K4ZnAs2 [R-3m] | DFT-PBEsol | C33: 41.16 GPa | C44: 4.39 GPa | VRH Poisson's ratio: 0.293 | longitudinal sound velocity v_l (polycrystalline): 3.311 km s⁻¹ | polycrystalline transverse sound velocity: 1.790 km s⁻¹ | elastic-constant Debye temperature T_D: 180.8 K
MoSe2, sheet, -0.5% uniaxial strain along a shortest lattice vector | DFT-PBEsol | IP: 5.35 eV
FePd [P63/mmc], (0001) biaxial strain, ε = -1% | DFT-PBEsol | magnetization M: 1.58 Bohr magnetons per atom; vs experimental value: unstrained FePd (disordered fcc, Fm-3m): saturation moment per atom 1.5 μB (298 K, atomically disordered)
CuFeZr2F11 [C2/m] | PBE+U | magnetization M: 0.27 Bohr magnetons per atom
HfS2 [P-3m1], using the NbS2 cell parameters | PBE+D3(BJ) (remark: without LO-TO splitting) | highest-frequency Γ mode without LO–TO splitting: 374 cm^-1; vs experimental value: unstrained HfS2 (1T, P-3m1): highest zone-centre phonon 337.4 cm⁻¹ (single crystal, 300 K, Raman scattering)
Mn2ZnS3 [Immm], uniaxial ε_[001] = +4.5%, ε_⊥ = 0 | DFT (LDA) (remark: not the ground state) | mean density of states in a window of roughly ±0.2 eV centred on E_F: 0.565 states/eV per atom | spin polarisation of the electronic states near the Fermi level: -19.40 % | maximum site-projected spin moment: 3.960 Bohr magnetons
GaAl4P5 [I-4m2], (001) biaxial strain, ε = -0.5% | DFT-HSE06 | theoretical energy gap: 2.35 eV
HfNbAlC [P-3m1], uniaxial ε_[0001] = +3%, ε_⊥ = 0 | DFT-r2SCAN | mean density of states in a window of roughly ±0.2 eV centred on E_F: 0.327 states/eV per atom | strain energy per atom: 11.98 meV/atom | σ_uniaxial (tensile > 0): 8.074 GPa
MgZn2O3 [P3m1], (0001) biaxial strain, ε = +2.4% | rigid-ion Morse (force field) | strain energy per atom: 5.526 meV/atom | average in-plane stress (tensile positive): 2.578 GPa
Ba2PbSnO6 [P4/mmm], uniaxial strain ∥ [100]: +0.75% | MACE-MPA-0 (machine-learned potential) | atomic volume: 15.6 Å³/atom
RbCoSn3O8 [Cm] | PBE+U | atomic volume: 13.4 Å³/atom
NaMnBi [P4/nmm] | DFT-r2SCAN | magnetization M: 0.00 Bohr magnetons per atom
ScCl3, 2D sheet, using the FeCl3 cell parameters | LDA+U | direction-averaged hole mass m_h (harmonic mean): 0.606 m_e
GeSi5C6 [P3m1], (0001) biaxial strain, ε = -3% | DFT-PBE | length of lattice vector a: 3.028 Å | cell length c: 15.42 Å | ρ: 3.865 g cm⁻³ | nearest-neighbor distance averaged over all atoms: 1.868 Å | d_min(C–first shell): 1.862 Å | maximum distance from C to its first-shell neighbors: 1.993 Å
CsCuMoS4 [F-43m] | DFT-r2SCAN | atomic volume: 37.6 Å³/atom
CuPt-type InGaP2 | GFN1-xTB (tight binding) | min. optical phonon freq. at Γ (imag. as negative): 53.82 cm^-1